First-principles data

1. Ir5Os4Pt3Ta4 [P-42m]: PBE cell volume per atom 15.2 Å^3/atom
2. B3NiV3 [Cmcm]: r2SCAN cell volume per atom 9.2 Å^3/atom
3. Ac3I5Te2 [P21/m]: r2SCAN+D4 cell volume per atom 42.8 Å^3/atom
4. Cl6K2NiPd [Fm-3m]: r2SCAN+U+rVV10 cell volume per atom 23.0 Å^3/atom
5. Mn6OsIr6 [I4mm]: r2SCAN cell volume per atom 13.6 Å^3/atom
6. CoK2O3 [Imm2]: r2SCAN+U cell volume per atom 17.6 Å^3/atom
7. dichromium pentoxide [P1]: r2SCAN+U cell volume per atom 16.5 Å^3/atom
8. RbBaAlF6 [P63mc]: r2SCAN cell volume per atom 14.7 Å^3/atom
9. CrF3O3W [R3]: r2SCAN cell volume per atom 13.1 Å^3/atom
10. Sc2TiIr5B2 [P4/mbm]: r2SCAN cell volume per atom 13.6 Å^3/atom
11. FeGd2La [Pnma]: PBE cell volume per atom 27.5 Å^3/atom
12. distrontium germanide [Fm-3m]: PBE cell volume per atom 37.8 Å^3/atom; vs experiment: Sr2Ge (Pnma): volume = 33.67 Å³/atom (diffraction)
13. Br6GePb [R-3]: rev-vdW-DF2 cell volume per atom 32.0 Å^3/atom
14. Ga7ZnZr2 [Pmmm]: PBE cell volume per atom 17.9 Å^3/atom
15. In2RhSm [Cmcm]: r2SCAN cell volume per atom 22.2 Å^3/atom; vs experiment: volume = 21.79 Å³/atom (diffraction)
16. SrZnSbF [P4/nmm]: PBE cell volume per atom 22.4 Å^3/atom
17. zinc iodate [P21]: r2SCAN+D4 cell volume per atom 14.4 Å^3/atom
18. CrF5Ti [C2/c]: r2SCAN+U+rVV10 cell volume per atom 12.8 Å^3/atom
19. GeVY [I4/mmm]: r2SCAN cell volume per atom 19.5 Å^3/atom
20. F6NaV2 [P-31m]: r2SCAN+rVV10 cell volume per atom 12.5 Å^3/atom
21. CsAgCd3Te4 [C222]: r2SCAN+rVV10 cell volume per atom 34.6 Å^3/atom
22. Cl7H4O2P3 [P1]: r2SCAN+D4 cell volume per atom 22.3 Å^3/atom
23. F6PbPt [R-3]: r2SCAN+rVV10 cell volume per atom 12.8 Å^3/atom
24. CuFe4P [P-3m1]: r2SCAN cell volume per atom 11.4 Å^3/atom
25. HgInNa [P63/mmc]: r2SCAN cell volume per atom 24.6 Å^3/atom
26. Np2SSe4 [P21/m]: r2SCAN cell volume per atom 23.2 Å^3/atom
27. C2Nb3Ti [Pm]: r2SCAN+rVV10 cell volume per atom 13.7 Å^3/atom
28. Al3Ba2KSi3 [P-62m]: r2SCAN cell volume per atom 27.9 Å^3/atom
29. β-Mn2V2O7 [C2/m]: r2SCAN cell volume per atom 12.4 Å^3/atom; vs experiment: volume = 12.85 Å³/atom (diffraction)
30. Ba2F5IMn [C2/m]: r2SCAN cell volume per atom 20.9 Å^3/atom
31. AsCoO4 [P2/c], non-spin-polarized: r2SCAN+U cell volume per atom 8.8 Å^3/atom
32. cesium difluorophosphate [I41md]: r2SCAN+rVV10 cell volume per atom 18.3 Å^3/atom; vs experiment: CsPO2F2 (Pnma): volume = 19.26 Å³/atom (diffraction)